{"compound": "Cu₂NiPbO₄", "space_group": "P2/m", "method": "PBEsol+SOC", "remark": "not the ground state", "calculated band gap [eV]": 0.00}
{"compound": "ordered GaP₀.₈As₀.₂", "space_group": "I4̄", "method": "DD-RSH-CAM", "calculated band gap [eV]": 2.20, "measured": "GaP0.8As0.2 (alloy, F-43m): band gap 2.2 eV (300 K)"}
{"compound": "BaNiPF", "space_group": "P4/nmm", "system": "+0.8% (001) biaxial strain", "method": "HISS", "calculated band gap [eV]": 0.00}
{"compound": "HfS₂", "space_group": "R3̄m", "system": "uniaxial strain ∥ [0001]: +0.5%", "method": "r2SCAN+D3(BJ)", "calculated band gap [eV]": 1.31, "measured": "unstrained HfS2 (phase not stated): band gap 1.96 eV (single crystal, 298 K, indirect, E perpendicular to c, optical transmission)"}
{"compound": "AlB2", "space_group": "P6/mmm", "system": "+1% uniaxial strain along [0001], other dimensions held", "method": "HSE06", "calculated band gap [eV]": 0.00}
{"compound": "CsLi2BiBr6", "space_group": "R-3", "method": "HSE06", "calculated band gap [eV]": 4.25}
{"compound": "Ga3AlNAs3", "space_group": "Pmm2", "method": "r2SCAN+SOC", "calculated band gap [eV]": 0.42}
{"compound": "Nb₅Cr", "space_group": "Cmmm", "method": "HSEsol", "calculated band gap [eV]": 0.00}
{"compound": "Cu₂O", "space_group": "Pn3̄m", "system": "+3% strain along [110], no Poisson relaxation", "method": "r2SCAN", "calculated band gap [eV]": 0.70, "measured": "unstrained Cu2O (Pn-3m): band gap 2.1 eV (298 K)"}
{"compound": "Y₃Sc₂In₂N₇", "space_group": "I4/mmm", "method": "HSE06", "calculated band gap [eV]": 1.32}
{"compound": "LaLuScAg₃", "space_group": "I4/mmm", "method": "r2SCAN+SOC", "calculated band gap [eV]": 0.00}
{"compound": "CsRb3Na4Se2Te2", "space_group": "I4mm", "method": "HSE06", "calculated band gap [eV]": 2.77}
{"compound": "CuNbO₃", "space_group": "C2/m", "system": "+1.5% (100) biaxial strain", "method": "HSE06", "calculated band gap [eV]": 2.37, "measured": "unstrained CuNbO3 (C2/m): band gap 2.0 eV"}
{"compound": "ZrPdCuSn", "space_group": "F-43m", "method": "HSE06", "calculated band gap [eV]": 0.00}
{"compound": "InAl2N3", "space_group": "P3m1", "system": "-3% uniaxial strain along [0001]", "method": "DD-RSH-CAM", "calculated band gap [eV]": 2.95}
{"compound": "β-Ga2O3", "space_group": "C2/m", "system": "+2.4% biaxial strain in the (100) plane, other dimensions held", "method": "HSE06", "calculated band gap [eV]": 3.80, "measured": "unstrained Ga2O3 (β, C2/m): band gap 4.6 eV"}
{"compound": "V2CSe2", "space_group": "R-3m", "system": "on the lattice of Nb2CSe2", "method": "HSE06+D3(BJ)", "calculated band gap [eV]": 0.00}
{"compound": "Ni8SnGe", "space_group": "C2/m", "method": "r2SCAN", "calculated band gap [eV]": 0.00}
{"compound": "zinc-blende MgSe", "space_group": "F-43m", "method": "WC", "calculated band gap [eV]": 2.55, "measured": "band gap 4.05 eV (zinc blende, 300 K)"}
{"compound": "Cu₂AgAlS₄", "space_group": "I4̄2m", "method": "HSE06", "calculated band gap [eV]": 0.00}
{"compound": "SrZrCu₂Zn₂", "space_group": "P3̄m1", "system": "keeping the SrZrPt₂Zn₂ lattice", "method": "r2SCAN+SOC", "calculated band gap [eV]": 0.00}
{"compound": "K2SBr6", "space_group": "Fm-3m", "method": "rSCAN", "calculated band gap [eV]": 1.65}
{"compound": "YSc2InN4", "space_group": "I4/mmm", "method": "DD-RSH-CAM", "calculated band gap [eV]": 1.70}
{"compound": "In2Al2P3As", "space_group": "R3m", "system": "+1% uniaxial strain along [0001]", "method": "rev-vdW-DF2", "calculated band gap [eV]": 0.80}
{"compound": "Lu₄PAsBiSb", "space_group": "P2/m", "method": "r2SCAN+SOC", "calculated band gap [eV]": 0.00}
{"compound": "SrAgLiSi₂", "space_group": "I4̄m2", "method": "r2SCAN+SOC", "calculated band gap [eV]": 0.00}
{"compound": "scheelite-type BaWO₄", "space_group": "I4₁/a", "system": "-3% (001) biaxial strain", "method": "r2SCAN", "calculated band gap [eV]": 5.31}
{"compound": "PbCd₃S₄", "space_group": "Cm", "system": "+3% (100) biaxial strain, out-of-plane dimension fixed", "method": "HSE06", "calculated band gap [eV]": 1.77}
{"compound": "K₂AuCuSe₂", "space_group": "C2/m", "method": "DD-r2SCANH", "calculated band gap [eV]": 2.90}
{"compound": "AuS₂I", "space_group": "C222₁", "method": "HSE06+D3", "calculated band gap [eV]": 1.24}
{"compound": "Ag₃SbO₄", "space_group": "P4̄3n", "system": "uniaxial strain ∥ [110]: +1%", "method": "HSE06", "remark": "doubtful", "calculated band gap [eV]": 0.70}
{"compound": "D022 VAl₃", "method": "HISS", "calculated band gap [eV]": 0.00}